Compound	Symmetry	Case	Method	Remark	Result	experiment
magnesium tetraboride	Pnma	-	vdW-DF3-opt2	-	volume 8.9 Å³/atom	volume = 9.04 Å³/atom (diffraction)
MnP-type platinum monogermanide	-	-	MS2	-	formation energy -0.51 eV/atom	formation enthalpy = -90.79 kJ/mol (direct synthesis calorimetry)
NaSb	P21/c	-	AM05	-	formation energy -0.30 eV/atom	formation enthalpy = -62.75 kJ/mol (298.15 K, National Bureau of Standards selected value)
caesium tetrachloromercurate	Pnma	-	vdW-DF-cx	-	volume 35.2 Å³/atom	volume = 35.38 Å³/atom (diffraction)
AlCTa2 MAX phase	P6_3/mmc	-	r2SCAN0	-	volume 14.1 Å³/atom	-
demicheleite-(Cl) (bismuth thiochloride)	-	-	BLYP	it relaxed far from the starting structure	volume 36.7 Å³/atom	volume = 25.79 Å³/atom (diffraction)
Th3P4-type La3S4	-	-	PBE	-	isotropic shear modulus 27.0 GPa; isotropic Young's modulus 72.3 GPa; isotropic Poisson's ratio 0.339; elastic constant C11 108 GPa; elastic constant C12 57.9 GPa; elastic constant C13 57.9 GPa	-
β-dipotassium sulfate	-	-	optB86b-vdW	without LO-TO splitting	highest zone-center phonon 1117 cm-1	highest zone-centre phonon = 1146 cm⁻¹ (powder, Raman)
Tl3AsS4	Pnma	-	r²SCAN	-	volume 28.5 Å³/atom	volume = 27.39 Å³/atom (diffraction)
AuCu3-type LuPt3	-	-	optB88-vdW	-	volume 17.0 Å³/atom	volume = 16.33 Å³/atom (diffraction)
Li2O	Fm-3m	-	HSE06	-	computed band gap 6.64 eV	band gap = 8.0 eV
aluminium trichloride	C2/m	-	r²SCAN	-	formation energy -1.77 eV/atom	formation enthalpy = -705.5 kJ/mol, or -1.828 eV/atom (298 K, Kubaschewski thermochemical tables)
BaMnO3	P63mc	-	r2SCAN+U	in its own antiferromagnetic order	magnetic moment 0.00 μB/atom	-
SnNb2O6	C2/c	-	r²SCAN	-	cohesive energy 6.27 eV per atom	-
orthorhombic trichromium dicarbide	-	-	PBE+D3	-	elastic constant C33 531 GPa; elastic constant C44 250 GPa; elastic constant C66 261 GPa	-
InNbO4	P2/c	-	SCAN	-	isotropic shear modulus 70.0 GPa; isotropic Young's modulus 186 GPa; isotropic Poisson's ratio 0.327; elastic constant C11 275 GPa; elastic constant C12 152 GPa; elastic constant C13 151 GPa	-
1:2 ordered perovskite barium magnesium tantalum oxide	-	-	MS2	-	formation energy -3.12 eV/atom	-
NbPt3	P2_1/m	-	PBE+D3	-	volume 15.4 Å³/atom	volume = 15.35 Å³/atom (diffraction)
scheelite-type BaWO4	I41/a	-	BLYP	the highest polar mode's	TO phonon at Γ 770 cm⁻¹	-
GaMo4S8	F-43m	-	r²SCAN	-	cohesive energy 4.69 eV per atom	-
zinc-blende gallium mononitride	-	-	r2SCANh	without LO-TO splitting	highest zone-center phonon 555 cm-1	highest zone-centre phonon = 552 cm⁻¹
Sr2AlNbO6	Fm-3m	-	B3LYP	-	formation energy -3.28 eV/atom	-
perite BiClO2Pb	-	on the r2SCAN structure	HSE06 with spin-orbit coupling	-	computed least direct gap 2.92 eV	optical gap = 2.45 eV (at an unstated temperature, by diffuse reflectance, on a powder)
marcasite-type iron diselenide	-	-	PBE+D3	-	longitudinal speed of sound 6.01 km/s; transverse speed of sound 3.70 km/s; Debye temperature 478 K	Debye temperature = 366 K (calorimetric, near 0 K, from T^3 law)